Calculations on ScRuNOF6 (Cm, #8) with optB86b-vdW yield a volume of 15.6 Å³ per atom.
In the lab, InBi (P4/nmm) shows a volume of 29.88 Å³/atom (diffraction). Calculations on InBi (P-6m2, #187) with PBEsol yield a volume of 31.4 Å³ per atom.
Calculations on BaLaScZrO6 (C2/m, #12) with LDA yield a volume of 13.4 Å³ per atom.
With r2SCAN, we obtain for Sc14TiS18 (C2/m) a volume of 18.9 Å³ per atom.
With r2SCAN+U, we obtain for TlY2Cu3O6 (C2/m, #12) a volume of 15.4 Å³ per atom.
With r2SCAN+U, we obtain for CsTlNi2Cr3O12 (P2_13, #198) a volume of 14.6 Å³ per atom.
As measured, HgPo (Fm-3m) has a volume of 30.52 Å³/atom (diffraction). With r2SCAN+rVV10, we obtain for HgPo (Fm-3m) a volume of 29.8 Å³ per atom.
Calculations on Mo2BC (Cmcm, #63) with r2SCAN yield a volume of 10.3 Å³ per atom.